With PET-OMAD-S (machine-learned potential), we obtain for SnCuY$_2$ (P4/mmm, #123) a formation energy of -0.5 eV/atom.
With PBEsol, we obtain for ordered Hg$_{0.25}$Mg$_{0.75}$S$_{0.25}$Te$_{0.75}$ (Amm2, #38) a formation energy of -0.7 eV/atom.
With SCAN, we obtain for MnTe$_2$ (P6$_3$/mmc, #194) (remark: not the ground state; doubtful: it includes the strain energy of another functional's geometry) a formation energy of -0.3 eV/atom. In experiments on MnTe2 (Pa-3), the formation enthalpy is -124.7 kJ/mol (powder, 298 K, EMF with liquid electrolyte).
Calculations on Al$_2$GaW (I4/mmm, #139) with MACE-MPA-0 (machine-learned potential) yield a formation energy of -0.1 eV/atom.
Calculations on ordered Sr$_{2.5}$Ca$_{0.5}$Ag$_2$Zn (C2/m, #12) with r2SCAN yield a formation energy of -0.2 eV/atom.
With HSE06, we obtain for GaAg$_2$BiS$_4$ (I$\bar{4}$, #82) a formation energy of -0.4 eV/atom.
With PET-MAD-S 1.6 (machine-learned potential), we obtain for SrLi$_2$GeS$_4$ (I$\bar{4}$2m, #121) a formation energy of -1.5 eV/atom.
With rSCAN, we obtain for B2 VRu (Pm-3m) a formation energy of -0.3 eV/atom.
Calculations on ZnLiSO$_4$F (C2/c, #15) with BEEF-vdW yield a formation energy of -1.8 eV/atom.
Calculations on Hg$_3$LiPd$_2$Y$_6$ (I4mm, #107) with MACE-MPA-0 (machine-learned potential) yield a formation energy of -0.6 eV/atom.
Calculations on Pb$_3$Ge$_7$ (R3m, #160) with r2SCAN+rVV10 yield a formation energy of 0.2 eV/atom.
Calculations on Fe2GaB2 (Cmmm) with rMS-RPBEl yield a formation energy of -0.2 eV/atom.
Calculations on NiIr (Pm$\bar{3}$m, #221) with MACE-MPA-0 (machine-learned potential) yield a formation energy of 0.2 eV/atom.
With RPA@r2SCAN, we obtain for LiKSe (P$\bar{6}$m2, #187) (remark: doubtful: it includes the strain energy of another functional's geometry) a formation energy of -1.4 eV/atom.
Calculations on Tl$_2$CaCl$_4$ (C2/m, #12) with r2SCAN yield a formation energy of -1.9 eV/atom.
Calculations on Ru$_2$Ni (P$\bar{3}$m1, #164) with RPA@r2SCAN yield a formation energy of 0.1 eV/atom.